| Formula | Symmetry | Case | Theory | Remark | Computed band gap [eV] | measured |
|---|---|---|---|---|---|---|
| AlO(OH) | Pmn21 | - | r2SCAN meta-GGA | - | 6.86 | - |
| rhombohedral InCmO3 | #161 | - | HSE06 hybrid DFT | - | 3.61 | - |
| Zn2V2O7 | P-1 | - | HSE06 hybrid DFT | - | 3.67 | - |
| tetragonal Ga2TeSe2 | #109 | - | an optimally tuned hybrid with spin-orbit coupling | - | 2.81 | - |
| hexagonal Te2Se | #186 | - | HSE06 hybrid DFT | - | 0.80 | - |
| Bi2O3 | P42/m | - | DD-r²SCANH with spin-orbit coupling | - | 1.46 | Bi2O3 (phase not stated): band gap = 2.8 eV (n-type) |
| V2P4S13 | P-1 | - | HSE06 hybrid DFT | - | 2.37 | - |
| monoclinic Fe2Nb4O13 | #12 | - | HSE06 hybrid DFT | - | 4.00 | - |
| NbAl2C3 | R3m | - | r²SCAN+rVV10 | - | 0.00 | - |
| trigonal Cs9(CN)2Cl7 | #157 | - | r2SCAN meta-GGA | - | 5.64 | - |
| monoclinic Li3MgNi3OsO8 | #3 | - | r²SCAN+U | - | 1.44 | - |
| tetragonal MnGaSi | #107 | - | r2SCAN meta-GGA | - | 0.76 | - |
| monoclinic Pb2TiReO6 | #12 | - | HSE06 hybrid DFT | - | 1.06 | - |
| rhombohedral boron nitride (BN) | #160 | - | GW (G0W0 from r²SCAN) | - | 8.03 | BN (hexagonal, P63/mmc): band gap = 5.95 eV (single crystal, direct) |
| triclinic C14H6N6Se | #2 | - | r²SCAN+D4 | - | 0.68 | - |
| tetragonal Pd14Ag4Hg16Cd15S10 | #115 | - | HSE06 hybrid DFT | - | 0.00 | - |
| triclinic (NH4)3NaLiAl7TiF30 | #1 | - | HSE06 hybrid DFT | - | 5.39 | - |
| tetragonal vanadium pentoxide (V2O5) | #129 | - | HSE06 hybrid DFT | - | 2.20 | V2O5 (Pmmn): band gap = 2.17 eV |
| cubic cobalt ditelluride (CoTe2) | #205 | - | r²SCAN+rVV10 | - | 0.00 | CoTe2 (Pnnm): band gap = 0 eV (a metal, no gap) |
| triclinic Ag3Mn(NO3)F6 | #1 | - | r2SCAN meta-GGA | - | 1.59 | - |
| triclinic HfSbSiSe6 | #2 | - | HSE06+D3 | - | 1.39 | - |
| trigonal SrMgSi2F12 | #147 | - | HSE06 hybrid DFT | - | 10.16 | - |
| monoclinic Co3AuO6 | #10 | - | HSE06 hybrid DFT | - | 2.56 | - |
| rocksalt calcium telluride | - | - | HSE06 hybrid DFT | - | 2.33 | optical gap = 4.1 eV |
| monoclinic MoO2 | P21/c | - | r²SCANh | - | 0.00 | - |
| cubic Mn2NbAl | #225 | - | DFT (PBEsol) | - | 0.00 | - |
| rhombohedral Hf3O | #167 | - | r2SCAN meta-GGA | - | 0.00 | - |
| ScRh3O6 | Pc | no spin | r2SCAN meta-GGA | - | 0.77 | - |
| orthorhombic BaPbZr2O6 | #26 | - | r2SCAN meta-GGA | - | 4.12 | - |
| monoclinic Fe2O2(TeO3) | #14 | - | r²SCAN+U | - | 2.45 | - |
| rhombohedral hafnium disulfide (HfS2) | #166 | - | r²SCAN+rVV10 | - | 1.26 | HfS2 (C6): band gap = 1.96 eV (indirect) |
| rhombohedral LaSmTh2O6 | #166 | - | r²SCAN0 | 4f levels left out | 0.00 | - |